First-principles data

According to DFT-r2SCAN, AgGe (P6/mmm) has a theoretical electronic band gap of 0.00 eV.

According to HSE06+D3(BJ), S (P2$_{1}$/c) ((010) biaxial strain, ε = +1%) has a theoretical electronic band gap of 3.32 eV. In experiments on unstrained S (orthorhombic, Fddd), the band gap is 2.6 eV.

According to DFT-HSE06, PtNiCu$_{3}$Al$_{5}$ (P4mm) has a theoretical electronic band gap of 0.00 eV.

At the MS2 level, D019 V$_{3}$Sn ((0001) biaxial strain, ε = -1.5%) shows a theoretical electronic band gap of 0.00 eV. Measurements on unstrained V3Sn (Pm-3n) find a band gap of 0 eV (a metal, no gap).

According to HSE06+D3(BJ), C10H4Cl4N2O2 (C2/c) (at 4.5 GPa) has a theoretical electronic band gap of 3.25 eV.

According to DFT-HSE06, MoZn (I4/mmm) ((100) biaxial strain, ε = -1%) has a theoretical electronic band gap of 0.00 eV.

According to r²SCAN50, Cu$_{2}$CdSiSe$_{2}$Te$_{2}$ (Fmm2) (-2.25% equibiaxial strain in (100), other strain components zero) has a theoretical electronic band gap of 3.58 eV.

According to DFT-r2SCAN, spinel NiIn$_{2}$O$_{4}$ (spins antiparallel between neighbouring (001) planes) (remark: doubtful: the gap is so narrow that the bands may be crossed or inverted) has a theoretical electronic band gap of 0.11 eV.

At the DFT-HSE06 level, MnFeSn (Pnma) (-3.6% equibiaxial strain in (001), other strain components zero) shows a theoretical electronic band gap of 0.00 eV.

According to HISS, FeCoSi (Pnma) (-1.2% biaxial strain in the (010) plane) has a theoretical electronic band gap of 0.00 eV.

According to evGW@r²SCAN, Na2CO3 (P63/mmc) has a theoretical electronic band gap of 7.25 eV.

At the vdW-DF-C09 level, Cd3Hg2STe4 (R3m) shows a theoretical electronic band gap of 0.00 eV.